* Cd₂InPN₄ (space group #31): r2SCAN ρ_calc 6.609 g cm⁻³, average nearest-neighbor distance ⟨dNN⟩ 1.860 Å, unit-cell parameter a 6.474 Å, unit cell dimension b 6.011 Å, unit-cell parameter c 5.510 Å, mean distance d_avg of the 4 nearest atoms from the Cd site 2.249 Å
* CaYCu₄ (space group #216): r2SCAN ρ_calc 6.278 g cm⁻³, average nearest-neighbor distance ⟨dNN⟩ 2.760 Å, unit-cell parameter a 7.401 Å, mean distance d_avg of the 16 nearest atoms from the Ca site 3.102 Å
* CuGaSeTe (space group I212121): HSE06 ρ_calc 5.672 g cm⁻³, average nearest-neighbor distance ⟨dNN⟩ 2.494 Å, unit-cell parameter a 5.846 Å, unit cell dimension b 5.893 Å, unit-cell parameter c 11.55 Å, average nearest-neighbor distance around Se (CN = 4) 2.468 Å
* Ir₅Au (space group #123): r2SCAN ρ_calc 21.74 g cm⁻³, average nearest-neighbor distance ⟨dNN⟩ 2.688 Å, unit-cell parameter a 2.739 Å, unit-cell parameter c 11.79 Å, mean distance d_avg of the 12 nearest atoms from the Ir site 2.737 Å
* Au₂AgIn (space group #12): PBEsol ρ_calc 14.36 g cm⁻³, average nearest-neighbor distance ⟨dNN⟩ 2.922 Å, unit-cell parameter a 9.220 Å, unit cell dimension b 4.148 Å, unit-cell parameter c 4.168 Å, angle β between the conventional lattice vectors a and c 116.5 °
* Cd2SiO4 (space group Fddd): r2SCAN ρ_calc 6.009 g cm⁻³, average nearest-neighbor distance ⟨dNN⟩ 1.799 Å, unit-cell parameter a 6.014 Å, unit cell dimension b 9.815 Å, unit-cell parameter c 11.87 Å, mean distance d_avg of the 6 nearest atoms from the Cd site 2.341 Å; vs experiment: a = 6.011 Å (single crystal, single-crystal X-ray diffraction, on the paper's own axes)
* CsAuS₃ (space group #15): HSE06 ρ_calc 4.301 g cm⁻³, average nearest-neighbor distance ⟨dNN⟩ 2.409 Å, unit-cell parameter a 6.400 Å, unit cell dimension b 14.11 Å, unit-cell parameter c 7.665 Å, angle β between the conventional lattice vectors a and c 108.0 °
* Sr₂TlInCl₂Br₄ (space group #6): r2SCAN ρ_calc 4.242 g cm⁻³, average nearest-neighbor distance ⟨dNN⟩ 3.047 Å, unit-cell parameter a 7.702 Å, unit cell dimension b 4.743 Å, unit-cell parameter c 9.485 Å, angle β between the conventional lattice vectors a and c 90.64 °
* Ta3VC4 (space group Pm-3m): r2SCAN ρ_calc 12.47 g cm⁻³, average nearest-neighbor distance ⟨dNN⟩ 2.202 Å, unit-cell parameter a 4.405 Å, average nearest-neighbor distance around Ta (CN = 6) 2.202 Å, average nearest-neighbor distance around V (CN = 6) 2.202 Å
* LaScS₂ (space group #160): r2SCAN ρ_calc 4.748 g cm⁻³, average nearest-neighbor distance ⟨dNN⟩ 2.693 Å, unit-cell parameter a 3.829 Å, unit-cell parameter c 20.49 Å, mean distance d_avg of the 6 nearest atoms from the Sc site 2.643 Å
* CaAl2La (space group Fm-3m): r2SCAN ρ_calc 3.631 g cm⁻³, average nearest-neighbor distance ⟨dNN⟩ 3.258 Å, unit-cell parameter a 7.525 Å, mean distance d_avg of the 8 nearest atoms from the Al site 3.258 Å
* magnesium metastannate (space group #167): PBEsol ρ_calc 5.507 g cm⁻³, average nearest-neighbor distance ⟨dNN⟩ 1.981 Å, unit-cell parameter a 5.373 Å, unit-cell parameter c 13.82 Å, mean distance d_avg of the 3 nearest atoms from the Mg site 1.960 Å
* BaAlAuGa₂ (space group #44): r2SCAN ρ_calc 7.362 g cm⁻³, average nearest-neighbor distance ⟨dNN⟩ 2.790 Å, unit-cell parameter a 4.448 Å, unit cell dimension b 4.517 Å, unit-cell parameter c 11.24 Å, mean distance d_avg of the 4 nearest atoms from the Al site 2.666 Å
* ZnN2 (space group C2/m): r2SCAN (remark: doubtful) ρ_calc 3.700 g cm⁻³, unit-cell parameter c 6.223 Å
* CaAl2O4 (space group P6322): HSE06 ρ_calc 2.808 g cm⁻³, average nearest-neighbor distance ⟨dNN⟩ 1.863 Å, unit-cell parameter a 5.042 Å, unit-cell parameter c 8.490 Å, mean distance d_avg of the 9 nearest atoms from the Ca site 2.763 Å; vs experiment: CaAl2O4 (orthorhombic): density 2.98 g/cm³ (single crystal)
* calcium metaplumbate (space group #12): r2SCAN ρ_calc 6.417 g cm⁻³, average nearest-neighbor distance ⟨dNN⟩ 2.152 Å, unit-cell parameter a 12.55 Å, unit cell dimension b 3.770 Å, unit-cell parameter c 6.486 Å, angle β between the conventional lattice vectors a and c 95.07 °
* ZrRh2 (space group Fd-3m): r2SCAN ρ_calc 10.02 g cm⁻³, average nearest-neighbor distance ⟨dNN⟩ 2.740 Å, unit-cell parameter a 7.329 Å, mean distance d_avg of the 6 nearest atoms from the Rh site 2.591 Å
* WAl (space group #129): r2SCAN ρ_calc 11.40 g cm⁻³, average nearest-neighbor distance ⟨dNN⟩ 2.693 Å, unit-cell parameter a 3.248 Å, unit-cell parameter c 5.821 Å, mean distance d_avg of the 14 nearest atoms from the Al site 2.903 Å
* Mg3HgO4 (space group R-3m): r2SCAN ρ_calc 6.672 g cm⁻³, average nearest-neighbor distance ⟨dNN⟩ 2.147 Å, unit-cell parameter a 3.056 Å, unit-cell parameter c 31.16 Å, mean distance d_avg of the 6 nearest atoms from the Hg site 2.431 Å
* TaAuPtNi (space group #119): r2SCAN ρ_calc 17.57 g cm⁻³, average nearest-neighbor distance ⟨dNN⟩ 2.718 Å, unit-cell parameter a 3.844 Å, unit-cell parameter c 8.080 Å, mean distance d_avg of the 12 nearest atoms from the Au site 2.765 Å
* SrCdAgSn₂ (space group #119): r2SCAN ρ_calc 6.762 g cm⁻³, average nearest-neighbor distance ⟨dNN⟩ 2.992 Å, unit-cell parameter a 4.688 Å, unit-cell parameter c 12.19 Å, mean distance d_avg of the 4 nearest atoms from the Cd site 2.859 Å
* Ge₅C₃ (space group #160): r2SCAN ρ_calc 5.423 g cm⁻³, average nearest-neighbor distance ⟨dNN⟩ 1.968 Å, unit-cell parameter a 3.186 Å, unit-cell parameter c 41.72 Å, mean distance d_avg of the 4 nearest atoms from the C site 1.968 Å
* ordered Zn₀.₅Hg₀.₅S (space group #122): HSE06 ρ_calc 6.034 g cm⁻³, average nearest-neighbor distance ⟨dNN⟩ 2.406 Å, unit-cell parameter a 5.688 Å, unit-cell parameter c 11.23 Å, average nearest-neighbor distance around Zn (CN = 4) 2.356 Å
* Heusler TiCo2Al (space group Fm-3m): r2SCAN ρ_calc 6.563 g cm⁻³, average nearest-neighbor distance ⟨dNN⟩ 2.511 Å, unit-cell parameter a 5.799 Å, mean distance d_avg of the 8 nearest atoms from the Co site 2.511 Å; vs experiment: a = 5.849 Å
* Ga3PAsBi (space group Imm2): r2SCAN ρ_calc 5.889 g cm⁻³, average nearest-neighbor distance ⟨dNN⟩ 2.484 Å, unit-cell parameter a 4.109 Å, unit cell dimension b 4.110 Å, unit-cell parameter c 17.50 Å, mean distance d_avg of the 4 nearest atoms from the Bi site 2.665 Å
* NbPt₂Se₄Te₂ (space group #12): rVV10 ρ_calc 7.758 g cm⁻³, average nearest-neighbor distance ⟨dNN⟩ 2.647 Å, unit-cell parameter a 6.771 Å, unit cell dimension b 11.36 Å, unit-cell parameter c 5.893 Å, angle β between the conventional lattice vectors a and c 95.20 °
* Nb₄WCr (space group #123): r2SCAN ρ_calc 10.15 g cm⁻³, average nearest-neighbor distance ⟨dNN⟩ 2.739 Å, unit-cell parameter a 3.189 Å, unit-cell parameter c 9.766 Å, mean distance d_avg of the 14 nearest atoms from the Nb site 2.974 Å
* TaAlCo₄ (space group #216): r2SCAN ρ_calc 10.38 g cm⁻³, average nearest-neighbor distance ⟨dNN⟩ 2.441 Å, unit-cell parameter a 6.571 Å, mean distance d_avg of the 16 nearest atoms from the Al site 2.753 Å
* CdZn₂O₃ (space group #157): r2SCAN ρ_calc 6.117 g cm⁻³, average nearest-neighbor distance ⟨dNN⟩ 1.997 Å, unit-cell parameter a 5.801 Å, unit-cell parameter c 5.424 Å, mean distance d_avg of the 4 nearest atoms from the Cd site 2.172 Å
* Ge₂S₃ (space group #148): r2SCAN+rVV10 ρ_calc 3.774 g cm⁻³, average nearest-neighbor distance ⟨dNN⟩ 2.402 Å, unit-cell parameter a 6.089 Å, mean distance d_avg of the 3 nearest atoms from the S site 2.414 Å
* LiSbF6 (space group Fm-3m): r2SCAN ρ_calc 3.392 g cm⁻³, average nearest-neighbor distance ⟨dNN⟩ 1.905 Å, unit-cell parameter a 7.804 Å, mean distance d_avg of the 6 nearest atoms from the Sb site 1.890 Å
* TiVSn₂O₈ (space group #71): HSE06 ρ_calc 5.847 g cm⁻³, average nearest-neighbor distance ⟨dNN⟩ 1.952 Å, unit-cell parameter a 6.150 Å, unit cell dimension b 6.527 Å, unit-cell parameter c 6.569 Å, average nearest-neighbor distance around V (CN = 6) 1.944 Å